1. Sc3AlN4 (R-3m, rhombohedral): DFT-r2SCAN energy relative to the P2/m order -39.00 meV/atom
2. BiPb2TaO6 (I4/m, tetragonal): DFT-r2SCAN electron effective mass 0.41 electron masses
3. Ba5Ga5Sn (P-6m2, hexagonal), +1.2% (0001) biaxial strain: DFT (LDA) density of states within about 0.4 eV of the Fermi level 0.398 states/eV per atom
4. epsilon-FeSi (P213), at 4 GPa: DFT-r2SCAN (remark: without LO-TO splitting) highest zone-center phonon 501 cm⁻¹; vs measured: FeSi (cubic, P213) at ambient pressure: highest zone-centre phonon = 466 cm⁻¹ (single crystal, 20 K, infrared reflectivity with Kramers-Kronig analysis)
5. Ni6Cu5Al (Immm, orthorhombic), -2% [010] uniaxial strain: EAM (force field) volume 11.5 Å³ per atom
6. Fe6CoPt2Ru (P4mm, tetragonal): SevenNet-0 (machine-learned potential) shear modulus (Hill average) 52.21 GPa, Young's modulus (Hill average) 142.9 GPa, elastic constant C11 220.4 GPa, elastic constant C12 142.3 GPa, elastic constant C13 171.5 GPa, elastic constant C33 233.8 GPa
7. Sc5Ag4Al (P4/mmm): r²SCAN+SOC density of states within about 0.2 eV of the Fermi level 0.653 states/eV per atom
8. UPd4Sn (F-43m, cubic): DFT-r2SCAN (remark: doubtful) formation energy -0.44 eV per atom
9. MgHfZnCd (Pmmm, orthorhombic): DFT-r2SCAN density of states within about 0.4 eV of the Fermi level 0.391 states/eV per atom
10. MgPbSeTe (Pmm2, orthorhombic): HSE06@PBE theoretical band gap 0.44 eV
11. coesite (SiO2) (C2/c), +0.8% biaxial strain in the (010) plane: N12 electron effective mass 0.51 electron masses; vs measured: SiO2 (amorphous): electron mass = 0.5 m_e (film, tunnelling effective mass, thermally grown thin oxide, Fowler-Nordheim tunnelling)
12. Al4SnSiTe2 (I-4, tetragonal), +1% (001) biaxial strain: DFT-PBEsol theoretical smallest direct gap 0.905 eV
13. Bi2O2S (Pnnm, orthorhombic), at p = 1.5 GPa: DFT-r2SCAN (remark: doubtful: the cell's symmetry or starting geometry may have kept it from a lower structure) volume 17.5 Å³ per atom
14. Sc6AlN7 (I4/mmm, tetragonal): DFT-r2SCAN volume 11.1 Å³ per atom
15. CoRu8 (I4/mmm, tetragonal), at the lattice parameters of CoNi8: HISS theoretical band gap 0.00 eV
16. Cu4ZnCdSn2S8 (C2, monoclinic), -2% (001) biaxial strain: DFT-HSE06 longest distance from Sn to its first shell of neighbours 2.418 Å, strain normal to the (001) plane 1.680 %
17. LaYSc2O6 (P4/mmm, tetragonal): MACE-MPA-0 (machine-learned potential) lowest optical phonon at the zone centre (negative if imaginary) -198.3 cm⁻¹
18. Cr4ZrSe8 (P-3m1, trigonal), +1.5% (0001) biaxial strain: OFR2 magnetic moment 0.87 μB per atom
19. Cu4AgGa (Cmmm, orthorhombic): MACE-MPA-0 (machine-learned potential) (remark: without LO-TO splitting) highest zone-center phonon 214 cm⁻¹
20. MoPd5 (P-62m, hexagonal): DFT-PBEsol elastic constant C33 398.6 GPa, elastic constant C44 40.42 GPa, Poisson's ratio (Hill average) 0.370, longitudinal speed of sound in a polycrystal 5.149 km/s, transverse speed of sound in a polycrystal 2.337 km/s, elastic Debye temperature 321.5 K
21. InB2N3 (P6_3/m, hexagonal): r²SCAN+rVV10 electron effective mass 0.31 electron masses
22. Pb2SnTi3O9 (Cmmm, orthorhombic): evGW@r²SCAN theoretical band gap 2.82 eV
23. α-B, +2.4% (11-20) biaxial strain: optB88-vdW hole mass (harmonic mean over directions) 0.313 m_e; vs measured: unstrained B (β-rhombohedral, R-3m): hole mass = 1.8 m_e
24. Sr3Al2O6 (I4/mmm, tetragonal): DFT-PBEsol volume 12.8 Å³ per atom